Simulation summary

According to PET-OMat-S (machine-learned potential), In2BiS (R-3m) has a frequency of the lowest Γ-point optical mode (negative values denote imaginary frequencies) of 53.81 cm^-1.
According to optB88-vdW, ordered MgAl1.5In0.5O4 (Cm) has a ΔEf of -2.90 eV atom⁻¹.
At the PET-OMat-S (machine-learned potential) level, In3Ga2AlN6 (Pmm2) shows a volume per atom of 13.6 Å³ per atom.
At the r2SCAN+rVV10 level, Al3In2NAs4 (Imm2) shows a ΔEf of -0.42 eV atom⁻¹.
At the rev-vdW-DF2 level, the lanthanum scandium silicide LaScSi (P4/nmm) shows a DOS within ~0.2 eV of EF of 1.527 states/eV per atom.
According to PET-MAD-S 1.6 (machine-learned potential), the sodium lithium telluride NaLiTe (P4_2/mmc) has a volume per atom of 27.7 Å³ per atom. In experiments on NaLiTe (Pnma), the volume is 25.07 Å³/atom (diffraction).
At the LDA (VWN) level, the calcium aluminum gallium silicide CaAl2GaSi (I4mm) (constrained to the BaAl2GaSi lattice) shows a DOS within ~0.2 eV of EF of 0.416 states/eV per atom.
According to PET-OMat-S (machine-learned potential), CrZrCN (R3m) (remark: not the ground state) has a frequency of the lowest Γ-point optical mode (negative values denote imaginary frequencies) of 150.7 cm^-1.
At the BEEF-vdW level, tungsten digermanide (I4/mmm) (+1.5% strain along [100], no Poisson relaxation) shows a frequency of the lowest Γ-point optical mode (negative values denote imaginary frequencies) of 158.3 cm^-1.
At the OFR2 level, Ga3Al2N4P (R3m) shows a theoretical band gap of 0.00 eV.
At the r²SCAN level, Si7C (Pmm2) shows a ΔEf of 0.13 eV atom⁻¹.
According to DD-RSH-CAM, cubic perovskite caesium magnesium chloride (at 1 GPa) has a theoretical minimum direct band gap of 7.590 eV. In the lab, CsMgCl3 (P63/mmc) at ambient pressure shows a band gap of 8.5 eV.
According to PBEsol, RuAl5 (P-62m) has a bulk modulus of 129 GPa.
According to r2SCAN+D3(BJ)-ATM, InGaAlSb2As (Cc) has a me* of 0.06 m_0.
At the r²SCAN level, ordered GaP0.6As0.4 (Imm2) (constrained to the In5P3As2 lattice) shows a nearest-neighbor distance averaged over all atoms of 2.559 Å and a mean bond length between the Ga site and its 4 nearest neighbours of 2.593 Å.
According to r²SCAN, Mo2Ru4CuAl (R-3m) has a DOS within ~0.2 eV of EF of 0.227 states/eV per atom.